Computed values

crystal	space group	case	observed	theory	remark	result
tetragonal SbGaAs2	P-4m2	-	-	DFT-LDA	-	density of states within about 0.2 eV of the Fermi energy 0.478 states/eV per atom; ⟨v_F⟩ 5.175 10⁵ m/s
rhombohedral YCdInO4	R3m	-	-	SevenNet-0 (machine-learned potential)	without LO-TO splitting	maximum zone-center phonon frequency (no LO-TO splitting) 588 cm-1
Hf3V2Se8Te2	P3m1	+0.75% uniaxial strain along [1-100]	-	PBE+D3(BJ)	-	atomic volume 23 A^3/atom
BiSb3Se4Te2	Pm	+1.6% biaxial strain in the (001) plane	-	HSE06@PBE	-	computed energy band gap 0.6 eV
tetragonal ordered InAs0.5Sb0.5	P-4m2	-	-	DFT (PBEsol)	without LO-TO splitting	maximum zone-center phonon frequency (no LO-TO splitting) 197 cm-1
cubic MoMn4Fe18B6	F-43m	-	-	DFT (PBE)	-	atomic volume 10 A^3/atom
MgZnSe2	Cm	-	-	LAK	-	direction-averaged hole mass m_h (harmonic mean) 0.503 m₀
rhombohedral ordered Cd0.4Mg0.4Zn0.2Te	R3m	-	-	SevenNet-0 (machine-learned potential)	-	formation energy per atom -0.6 eV atom⁻¹
monoclinic ordered W0.5Mo0.5S1.5Se0.5	Cm	-	-	HSE06@PBE	-	computed energy band gap 1.2 eV
tetragonal Fe2Co3Pt3	P4mm	+1% uniaxial strain along [100]	-	PW91	-	magnetic moment per atom 1.4 Bohr magnetons per atom
trigonal InAl2N3	P3m1	-3% biaxial strain in the (0001) plane	-	DFT (PBEsol)	doubtful	mean clamped-ion dielectric constant 5.779
cubic SrTiO3	-	-3% biaxial strain in the (001) plane	unstrained SrTiO3 (cubic perovskite, Pm-3m): smallest direct gap = 3.75 eV	DFT (PBE)	-	computed smallest valence-to-conduction band gap at the same k-point 2.185 eV
orthorhombic Cs2AuInCl6	Pmn21	-	-	DFT (PBE)	-	atomic volume 34 A^3/atom
Zn4Se3S	P-43m	-	-	PBE+D3(BJ)+U	-	atomic volume 21 A^3/atom
trigonal WMo2	P-3m1	-	-	DFT (PBEsol)	-	lowest ω_opt(Γ) (< 0 if imaginary) 178.1 cm-1
rhombohedral InAlO3	R32	-	-	DFT (PBEsol)	-	computed energy band gap 2.5 eV
MAX-phase Mo2GaC	-	+2.4% biaxial strain in the (0001) plane, other dimensions held	-	DFT (r2SCAN)	-	density of states within about 0.2 eV of the Fermi energy 0.569 states/eV per atom
K2TaNbO6	C2	-	-	DFT (r2SCAN)	-	mean bond length between the K site and its 7 nearest neighbours 2.717 Å
trigonal ordered Ga0.75Al0.25As	P3m1	at 1 GPa	Ga0.75Al0.25As (alloy, F-43m): band gap = 1.81 eV (film, 300 K, direct, reflectivity)	HSEsol	-	computed smallest valence-to-conduction band gap at the same k-point 1.226 eV
hexagonal WS2	P63/mmc	-	band gap = 1.3 eV (2H, bulk)	hybrid DFT (HSE06)	-	computed energy band gap 1.4 eV
orthorhombic CoPdGeSi	Pmm2	on the lattice of CoNiGeSi	-	DFT (PBE)	-	⟨d_NN⟩ 2.307 Å; mean bond length between the Pd site and its 10 nearest neighbours 2.565 Å
monoclinic ordered Al0.8Ga0.2P0.8Sb0.2	Cm	-	-	DFT (PBE)	-	smallest first-neighbour distance of aluminum 2.377 Å; longest Al–neighbour distance in the first coordination sphere 2.651 Å
orthorhombic CoNiPAs	Pmm2	at 8 GPa	-	DFT (r2SCAN)	-	a 3.431 Å; lattice parameter b 4.881 Å; unit-cell parameter c 5.905 Å; crystallographic density D_x 7.506 g/cc; ⟨d_NN⟩ 2.294 Å; smallest first-neighbour distance of cobalt 2.261 Å
monoclinic MnFe4Co5	P2/m	-	-	MEAM (force field)	-	incompressibility 208 GPa
monoclinic SnPtS2Se2	C2/m	-	-	DFT-LDA	-	atomic volume 22 A^3/atom
orthorhombic Sc2InY2N5	Immm	-	-	PET-MAD-S 1.6 (machine-learned potential)	-	formation energy per atom -1.6 eV atom⁻¹
tetragonal ordered Ge0.5Si0.5C	I-42d	-	-	DFT (PBE)	-	arithmetic mean of the Voigt and Reuss shear moduli 166.2 GPa; E_VRH 386.7 GPa; stiffness matrix element C11 346.3 GPa; stiffness matrix element C12 113.5 GPa; stiffness matrix element C13 114.0 GPa
monoclinic Y2GeSiO7	C2/m	-3% uniaxial strain along [100]	-	DFT (PBEsol)	-	atomic volume 13 A^3/atom
monoclinic Ti2HfMoC4	C2/m	-1.2% uniaxial strain along [010]	-	DFT (r2SCAN)	-	longest Hf–neighbour distance in the first coordination sphere 2.250 Å; average lateral strain 0.265 %
trigonal InGaAlAs3	P3m1	-	-	GW (G0W0@PBE)	-	computed energy band gap 0.6 eV
tetragonal TlInTe2	-	-	volume = 32.38 Å³/atom (diffraction)	DFT-LDA	-	atomic volume 30 A^3/atom
GeSnO3	Amm2	-	-	DFT (PBE)	-	atomic volume 14 A^3/atom